We ran HSEsol on Nb5Pt2 (I4/mmm) and found that its electronic DOS in a window of about ±0.2 eV centered on the Fermi energy is 0.703 states/eV per atom.
We ran TM on Ag (Im-3m) (at 2 GPa) and found that its cell volume per atom is 16.6 A^3/atom. Experimentally, Ag (Fm-3m) at ambient pressure has a volume of 16.87 Å³/atom (diffraction).
We ran EAM (force field) on Mo15Co (Pm-3m) (ε_[111] = +1.5%, uniaxial) and found that its cell volume per atom is 15.6 A^3/atom.
When BaSrIn4O8 (P1) is calculated with PBEsol, the density is 6.110 g/cm^3, the mean nearest-neighbor separation is 2.157 Å, the lattice parameter along the a axis is 5.669 Å, the unit-cell parameter b is 5.737 Å, the c is 7.768 Å and the ⟨d⟩ from the In site to its 4 NNs is 2.121 Å.
We ran PBEsol on CoVAl (I4mm) and found that its lattice parameter along the a axis is 2.751 Å, its c is 9.682 Å, its density is 6.201 g/cm^3 and its mean nearest-neighbor separation is 2.457 Å.
We ran PBEsol on OsSnPb (Ima2) and found that its electronic DOS in a window of about ±0.2 eV centered on the Fermi energy is 0.875 states/eV per atom.
We ran r²SCAN on ordered Mg0.25Cd0.75Se0.75Te0.25 (Pmm2) (-0.5% biaxial strain parallel to (001)) and found that its cell volume per atom is 23.7 A^3/atom.
When AlB2-type CrB2 (P6/mmm) (+1.5% biaxial strain in the (0001) plane) is calculated with BEEF-vdW (remark: doubtful), the minimum optical phonon frequency ω_min at the Γ point (imaginary modes negative) is 421.8 cm^-1.
We ran rev-vdW-DF2 on C18H16N2O4 (P-1) and found that its calculated lowest direct band-gap energy E_dir is 2.670 eV.
We ran PBEsol+SOC on Fe5Ir (P4/mmm) and found that its magnetic moment per atom is 1.94 μB/atom.
We ran rev-vdW-DF2 on GeTeS4 (P2/m) and found that its formation energy from the elements is -0.15 eV/atom.
When Cs2SiAsP (Ima2) is calculated with LAK, the effective mass of electrons is 0.54 mₑ.
We ran PBEsol on Mg3Pd3P4 (P-43m) and found that its calculated VBM–CBM gap is 0.00 eV.
We ran LDA on PbBiSbB2O7 (R3) and found that its hole eff. mass (directional harmonic avg.) is 0.682 mₑ.
When C7H6ClN3O4S2 (P1) (+1% biaxial strain parallel to (001)) is calculated with r2SCAN+D3(BJ)-ATM, the cell volume per atom is 11.4 A^3/atom. When unstrained C7H6ClN3O4S2 (P1) is measured, the volume is 11.34 Å³/atom (130 K, diffraction).
When BaNi2O3 (Cmmm) is calculated with PBEsol+DMFT, the largest screened d-shell local moment in the paramagnetic phase is 1.801 Bohr magnetons and the maximum instantaneous local moment of a d shell is 1.857 Bohr magnetons.
We ran r2SCAN+D4 on C2H8BrN (C2/m) (fixed C2H8IN cell) and found that its calculated VBM–CBM gap is 5.17 eV.
When BaFe2Si (P63/mmc) is calculated with MACE-MPA-0 (machine-learned potential), the formation energy from the elements is -0.10 eV/atom.
When V2Sn3S6Se4 (P3m1) (ε_[11-20] = +3%, uniaxial) is calculated with HSE06+D3(BJ), the magnetic moment per atom is 0.13 μB/atom.
We ran OFR2 on ZnSnAsP (I2_12_12_1) and found that its effective mass of electrons is 0.04 mₑ.
We ran HSE06 on InAl4N2P3 (I-4m2) (fixed GaAl4N2P3 cell) (remark: doubtful) and found that its calculated VBM–CBM gap is 0.26 eV.
We ran PBEsol on D019 WCo3 (-1.2% biaxial strain parallel to (0001)) and found that its electronic DOS in a window of about ±0.2 eV centered on the Fermi energy is 0.786 states/eV per atom, its spin polarisation near the Fermi level is -0.58 %, its maximum local spin moment is 0.295 Bohr magnetons and its ⟨σ∥⟩ (tension positive) is -8.245 GPa.
When a nanosheet of WMo2S6 (both in-plane lattice constants changed by +1.5%) is calculated with HISS, the calculated lowest direct band-gap energy E_dir is 1.857 eV.
When C10HgMn2O10 (P-1) is calculated with rVV10, the minimum optical phonon frequency ω_min at the Γ point (imaginary modes negative) is 45.86 cm^-1.